DFT results

[EAM (force field)] PtCoCu₆ (P4/mmm, no. 123), +1.6% biaxial strain in the (001) plane: atomic volume = 11.8 Å³ per atom
[DFT (PBEsol)] Pb₃Sc₂Cr₂As₂O₅ (I4/mmm, no. 139): density ρ = 7.718 g/cm3, mean nearest-neighbour distance = 2.288 Å, unit-cell edge length a = 4.058 Å, cell parameter along the c axis = 27.31 Å, first-shell ⟨d⟩ at the Pb site = 2.812 Å
[DFT (PBEsol)] KNaSr₂Cl₆ (R3, no. 146), +1.5% uniaxial strain along [11-20]: atomic volume = 30.6 Å³ per atom
[vdW-DF-C09] C₂ClNO (P1̄, no. 2): effective mass of electrons = 3.51 mₑ
[rVV10+U] YUO₄ (P4/mmm, no. 123), +2.4% biaxial strain in the (001) plane (remark: doubtful): N(E) within ~0.2 eV of E_F = 0.131 states/eV per atom, spin polarisation near the Fermi level = 99.97 %
[PBEsol+DMFT] inverse Heusler Mn₂CoGe, +1.2% uniaxial strain along [110]: maximum long-time d-shell magnetic moment in the paramagnetic phase = 2.791 μB, maximum short-time (τ = 0) d-shell moment = 3.113 μB
[r2SCAN meta-GGA] Pb4Sn3S6Se (Cm): ΔH_f = -0.55 eV per atom
[rVV10] Xe (Im-3m), at 1 GPa: strong-absorption onset (α = 10 μm⁻¹) = 6.735 eV, reflectance at 589 nm = 7.751 %, n(589 nm) = 1.772, optical constant k at λ = 589 nm = 0.000, n(193 nm) = 2.306, optical constant k at λ = 193 nm = 0.115 [measured: Xe (solid, Fm-3m) at ambient pressure: refractive index 1.443 (at 546.1 nm, solid at the triple point)]
[DFT (PBEsol)] Hg₂Al₃GaTe₈ (C2, no. 5): ΔH_f = -0.33 eV per atom
[HSE06 hybrid DFT] CdO (Fm3̄m, no. 225): atomic volume = 13.2 Å³ per atom [measured: volume 12.95 Å³/atom (diffraction)]
[r2SCAN meta-GGA] HfTaSeTe₃ (Pm, no. 6), -1% biaxial strain in the (001) plane: calculated electronic band gap = 0.00 eV
[HSE06 hybrid DFT] GaTaO4 (Pnc2): calculated electronic band gap = 5.06 eV [measured: GaTaO4 (P2/c): band gap 4.61 eV (powder, diffuse reflectance)]
[PBEsol+SOC] NpMn₂ (Fd3̄m, no. 227) (remark: doubtful: the run may have ended in a false, metastable or unconverged electronic or spin state): N(E) within ~0.2 eV of E_F = 2.643 states/eV per atom, maximum spin magnetic moment on a single atom = 0.471 μB, maximum on-site orbital magnetic moment (absolute value) = 0.023 μB [measured: NpMn2 (Laves phase, Fd-3m): ordered moment 0.3 μB (polycrystal, for Np, 5 K, approximate, in applied field, neutron diffraction)]
[HSE12s] Cu₂ZnGeTe₃Se (Cm, no. 8), Cm order with 50% unlike pairs: calculated electronic band gap = 0.43 eV
[r2SCAN+rVV10] Hf₃SSe₃Te₂ (Cm, no. 8), -2.25% uniaxial strain along [010]: atomic volume = 26.5 Å³ per atom
[DFT (PBEsol)] Pd₂NiSi₂ (P3m1, no. 156): ΔH_f = -0.16 eV per atom
[r2SCAN+rVV10] PdSiS₂Te (C2/m, no. 12): atomic volume = 23.5 Å³ per atom
[HSE06 hybrid DFT] W2Ru3Ni (Cm), -1.2% biaxial strain in the (100) plane: calculated electronic band gap = 0.00 eV
[r2SCAN meta-GGA] Ti₂Cr₂CN₃ (Cmm2, no. 35), +1% uniaxial strain along [001]: unit-cell edge length a = 4.212 Å, b lattice parameter = 4.214 Å, cell parameter along the c axis = 8.462 Å, density ρ = 5.611 g/cm3, mean nearest-neighbour distance = 2.062 Å, distance from chromium to the closest atom in its first coordination shell = 2.021 Å
[RPA@r2SCAN] RhAl₃ (P6₃/mmc, no. 194): ΔH_f = -0.66 eV per atom
[r2SCAN meta-GGA] UPdGe (P6̄2m, no. 189): ΔH_f = -0.52 eV per atom
[HSE06 hybrid DFT] Ba₂Ni₃PdP₈ (P4̄m2, no. 115) (remark: doubtful: it includes the strain energy of another functional's geometry): ΔH_f = -0.73 eV per atom
[PET-OMAD-S (machine-learned potential)] Zr₂TiGe₂ (P4/mbm, no. 127) (remark: without LO-TO splitting): maximum zone-center phonon frequency (no LO-TO splitting) = 263 cm^-1
[HSE06 hybrid DFT] YRhH₆ (R3̄m, no. 166), -3% uniaxial strain along [0001], other dimensions held: calculated minimum vertical band gap = 3.055 eV, strain-induced change in total energy = 3.509 meV per atom, uniaxial normal stress (compression negative) = -4.262 GPa